{"formula": "LaCuAlSi2", "sg": "I4mm", "xc": "r²SCAN", "ρ [g/cm3]": 5.152, "average nearest-neighbor distance [Å]": 2.594, "a-axis lattice constant [Å]": 4.347, "unit-cell parameter c [Å]": 9.740, "⟨d_NN⟩ (Cu site, 5-fold coordination) [Å]": 2.429}
{"formula": "Al1 Mo4 N2 Ru1", "sg": "P6̄m2, no. 187", "xc": "r²SCAN", "ρ [g/cm3]": 8.932, "average nearest-neighbor distance [Å]": 2.304, "a-axis lattice constant [Å]": 2.816, "unit-cell parameter c [Å]": 14.62, "⟨d_NN⟩ (Mo site, 3-fold coordination) [Å]": 2.158}
{"formula": "O2 Se1", "sg": "Fdd2, no. 43", "xc": "HSE06", "ρ [g/cm3]": 4.263, "average nearest-neighbor distance [Å]": 1.683, "cell length b [Å]": 9.886, "⟨d_NN⟩ (Se site, 4-fold coordination) [Å]": 1.876, "measured": "O2 Se1 (downeyite, P42/mbc): density 4.161 g/cm³ (X-ray)"}
{"formula": "S2 Sc2 Te1", "sg": "P3̄m1, no. 164", "xc": "r²SCAN", "ρ [g/cm3]": 4.078, "average nearest-neighbor distance [Å]": 2.665, "a-axis lattice constant [Å]": 4.228, "unit-cell parameter c [Å]": 7.407, "⟨d_NN⟩ (Sc site, 4-fold coordination) [Å]": 2.576}
{"formula": "Ba3Zn2As4", "sg": "C2/m", "xc": "r²SCAN", "ρ [g/cm3]": 5.521, "average nearest-neighbor distance [Å]": 2.792, "a-axis lattice constant [Å]": 16.95, "cell length b [Å]": 4.490, "unit-cell parameter c [Å]": 7.260, "conventional unit cell angle β [deg]": 113.5, "measured": "a = 16.916, b = 4.497, c = 7.225 Å (single crystal, single-crystal X-ray diffraction, on the paper's own axes)"}
{"formula": "C2 Nb1 Ti1", "sg": "P4/mmm, no. 123", "xc": "r²SCAN", "ρ [g/cm3]": 6.374, "average nearest-neighbor distance [Å]": 2.203, "a-axis lattice constant [Å]": 3.121, "unit-cell parameter c [Å]": 4.406, "⟨d_NN⟩ (Nb site, 6-fold coordination) [Å]": 2.206}
{"formula": "YTaAl4", "sg": "F-43m", "xc": "r²SCAN", "ρ [g/cm3]": 5.917, "average nearest-neighbor distance [Å]": 2.798, "a-axis lattice constant [Å]": 7.513, "⟨d_NN⟩ (Y site, 16-fold coordination) [Å]": 3.151}
{"formula": "C3 Ta2 Ti2", "sg": "R3m, no. 160", "xc": "r²SCAN", "ρ [g/cm3]": 9.806, "average nearest-neighbor distance [Å]": 2.142, "a-axis lattice constant [Å]": 3.116, "unit-cell parameter c [Å]": 29.82, "average first-shell bond length around the Ti site [Å]": 2.168}